DFT results

formula	space group	system	method	remark	computed Eg^dir [eV]	expt.
2H-SiGe(10-10) surface	-	16.9 Å thick hydrogen-passivated film	HSE06@PBE	doubtful: differences from other cells or methods may come from unequal k-meshes, smearings or other settings	1.256	-
In5GaSe6	Cm	nanosheet, number of layers: 1	HSE06@PBE	-	2.368	-
zinc-blende HgSe	F-43m	(110) surface, 20.0 Å film	hybrid DFT (HSE06)	-	0.507	bulk HgSe (F-43m): band gap 0.0 eV (zero-gap material)
W4SSe7	Cm	sheet, 1 layer	HSE06@PBE	-	2.046	-
alpha-lithium aluminate(11-20) surface	-	film thickness 12.7 Å	hybrid DFT (HSE06)	-	5.096	-
CdI2-type magnesium bromide	-	nanosheet, 2-layer	HSE06@PBE	-	5.866	bulk MgBr2 (P-3m1): band gap 8.2 eV
rock-salt rubidium hydride(1 1 0) surface	-	film thickness 12.6 Å	revPBE+D3(BJ)	doubtful	2.860	bulk RbH (Fm-3m): band gap 4.91 eV (powder, optical transmission)
zinc metastannate(1 0 0) surface	C2/m	film thickness 19.0 Å	HSE06@PBE	-	2.257	bulk ZnSnO3 (R-3): optical gap 3.7 eV (at an unstated temperature, by optical absorption)
NbVO5	Cm	-	HSE03	-	3.237	-
In3AlGaN2As3	Cm	(010) surface, 5.8 Å film	HSE03	-	1.028	-
bismuth telluride	R-3m	-	LDA (VWN)	-	0.173	smallest direct gap 0.18 eV
BiSbSe2Te	R3m	-	hybrid DFT (HSE06)	doubtful: the step to a band edge, which was taken from another method's bands, may not hold here	0.153	BiSbSe2Te (alloy, R-3m): band gap 0.16 eV (300 K, onset of infrared transmittance)
BaHfTe3(1 0 0) surface	Pnma	film thickness 12.0 Å	PBE0@PBE	-	2.023	-
InGaN2	R3m	-	HSE06@PBE	-	1.161	In0.5Ga0.5N (alloy, wurtzite, P63mc): band gap 1.75 eV (film, 295 K, optical absorption)
As2SSe2	Cm	nanosheet, 2-layer	HSE06@PBE	-	1.440	-
Ge5STe4(0 1 0) surface	Cm	film thickness 6.1 Å	DFT-LDA	doubtful	0.438	-
Li2NbBiO6	R-3	-	AM05	-	1.479	-
zinc silicon nitride(11-20) surface	R3m	film thickness 9.3 Å	HSE06@PBE	-	2.469	-
LaSi2NbO8(1 0 0) surface	I-4m2	film thickness 10.4 Å	PBE0@PBE	-	5.085	-
InBPAs	P3m1	(11-20) surface, 7.4 Å film	PBEsol+D3(BJ)	-	1.055	-
NaAg2SbS4(1 0 0) surface	I-42m	film thickness 6.1 Å	HSE06@PBE	-	2.434	-
Cd2Zn3S3Se2(11-20) surface	R3m	film thickness 7.9 Å	DFT (PBEsol)	-	2.101	-
α-germanium selenide	Pnma	nanosheet, number of layers: 1	DFT-LDA	-	1.094	GeSe (Pnma): smallest direct gap 1.52 eV (nanostructure, 4 layers, diffuse reflectance)
indium monosulfide	P63/mmc	nanosheet, 3-layer	r2SCAN+rVV10	-	1.645	bulk InS (Pnnm): smallest direct gap 2.44 eV (single crystal, 300 K, optical measurements)